- NbCrN (space group P4/nmm): LDA (VWN) theoretical electronic band gap 0.00 eV
- rhombohedral ScRhH6 (space group R-3m): r2SCAN meta-GGA theoretical electronic band gap 0.27 eV
- tetragonal K2SrSiO4 (space group I-42m): DD-RSH-CAM theoretical electronic band gap 6.92 eV
- orthorhombic GaAl2NP2 (space group Imm2), at a pressure of 3 GPa: r2SCAN0 theoretical electronic band gap 2.27 eV
- monoclinic YAgSe2 (space group P2/m): DFT-LDA theoretical electronic band gap 1.06 eV
- 3R-MoSSe (space group R3m), +1.5% biaxial strain in the (0001) plane: PBE0 theoretical electronic band gap 1.75 eV [observed: MoSSe (P3m1): optical gap 1.78 eV (film, 1 layer, 0 K, photoluminescence of the neutral exciton)]
- beta-selenium dioxide: HSE06+D3(BJ) theoretical electronic band gap 5.31 eV
- half-Heusler TiPtGe (space group F-43m): GAM theoretical electronic band gap 0.56 eV
- trigonal Ga3AlN3As (space group P3m1), +2.4% shear deformation between [1-100] and [11-20]: DFT-LDA theoretical electronic band gap 0.00 eV
- ZrTi4Mn (space group P-1): HSE06 hybrid DFT theoretical electronic band gap 0.00 eV
- monoclinic CuCl3 (space group C2/m): r2SCAN+D4 theoretical electronic band gap 0.82 eV
- Na2Bi2O2SSe (space group P4mm): rev-vdW-DF2 theoretical electronic band gap 0.91 eV